With PET-OMat-S (machine-learned potential), we obtain for monoclinic K2BaCd2Se4 (potassium barium cadmium selenide) (C2/m) an atomic volume of 34.3 Å^3/atom. Calculations on stannite Cu2CdSiTe4 (I-42m) with hybrid DFT (HSE06) yield an atomic volume of 28.4 Å^3/atom. With DFT (PBEsol), we obtain for Pb2Ge4SeTe5 (C2/m) an atomic volume of 27.4 Å^3/atom. With DFT (r2SCAN), we obtain for orthorhombic Cd4SeTeS2 (Amm2) (biaxially strained by +1.6% in the (100) plane) an atomic volume of 29.1 Å^3/atom. Calculations on tetragonal Cr2C (chromium carbide) (I4/mcm) with DFT (PBEsol) yield an atomic volume of 8.7 Å^3/atom. With MACE-MPA-0 (machine-learned potential), we obtain for rhombohedral MgZn4S3Se2 (R3m) an atomic volume of 22.2 Å^3/atom. Calculations on orthorhombic intermetallic VPd2 (Immm) (biaxially strained by +1% in the (010) plane) with hybrid DFT (HSE06) yield an atomic volume of 14.1 Å^3/atom. In the lab, unstrained VPd2 (Immm) shows a volume of 14.18 Å³/atom (diffraction). With DFT (PBEsol), we obtain for rhombohedral Cr2CdC (chromium cadmium carbide) (R3m) an atomic volume of 12.0 Å^3/atom. Calculations on orthorhombic intermetallic Co2Pt (Cmcm) (-2.4% uniaxial deformation along [100]) with r²SCAN+rVV10 yield an atomic volume of 12.2 Å^3/atom. With DFT (r2SCAN), we obtain for orthorhombic intermetallic TaW2Pb (Ama2) an atomic volume of 17.8 Å^3/atom. With DFT (PBEsol), we obtain for hexagonal intermetallic Pd2AgCu2In (P-6m2) (at p = 12 GPa) an atomic volume of 13.8 Å^3/atom. Calculations on Pd4AuCuSn4 (Pm) (+3.6% uniaxial strain along [010]) with DFT (PBEsol) yield an atomic volume of 18.8 Å^3/atom. Calculations on tetragonal ordered Pt3In0.5Al0.5 (P4/mmm) with SCAN yield an atomic volume of 14.9 Å^3/atom. Calculations on Ag2Te3 (Immm) with DFT (LDA) yield an atomic volume of 27.6 Å^3/atom. Calculations on monoclinic B2Al10AsP7Sb4 (Cm) with SevenNet-0 (machine-learned potential) yield an atomic volume of 22.5 Å^3/atom. Calculations on tetragonal intermetallic TiPt2Al5 (I4/mmm) (-2.4% uniaxial deformation along [100]) with DFT (r2SCAN) yield an atomic volume of 15.0 Å^3/atom.